First-principles data

## vacancy-ordered double perovskite Cs2SnCl6 (Fm-3m)
PET-OMat-S (machine-learned potential) results
cell volume per atom: 35 Å³ per atom
lab value: volume = 30.78 Å³/atom (diffraction)

## C12H12N2Te2 (P-1), at 6 GPa
r2SCAN+D3(BJ)-ATM results
remark: doubtful: the cell isn't fully relaxed
cell volume per atom: 9 Å³ per atom
lab value: C12H12N2Te2 (P-1) at ambient pressure: volume = 11.63 Å³/atom (93 K, diffraction)

## C9H5F3MoO3 (P1), at 4 GPa
r2SCAN+D3(BJ) results
cell volume per atom: 10 Å³ per atom
lab value: C9H5F3MoO3 (P1) at ambient pressure: volume = 12.06 Å³/atom (123 K, diffraction)

## Cd2SeTe (P3m1), +2% biaxial strain in the (11-20) plane
PBEsol results
cell volume per atom: 31 Å³ per atom

## BCCo2In2Rh4 (I4/mmm)
PET-OMat-S (machine-learned potential) results
cell volume per atom: 13 Å³ per atom

## Nb4VCu5 (P4/mmm)
GAM results
cell volume per atom: 15 Å³ per atom

## Cr6Ge6Ti (P6/mmm)
SOGGA results
cell volume per atom: 13 Å³ per atom

## GeNbV2 (Ama2)
r2SCAN+D3(BJ) results
cell volume per atom: 14 Å³ per atom